Simulation summary

compound, space group, method, result, observed
CsCdSb, P2_13, GGA-PBE, formation energy -0.37 eV per atom, -
scheelite SmVO4, -, r²SCAN, volume 12.4 Å³ per atom, SmVO4 (I41/amd): volume = 13.89 Å³/atom (diffraction)
K3NaSr4Bi4, P-3m1, HSE06 with spin-orbit coupling, calculated band gap 0.18 eV, -
Na9H4F5, C2/m, HSE06+D3, calculated least direct gap 5.94 eV; density 2.34 g/cm³; energy above competing phases 5 meV/atom, -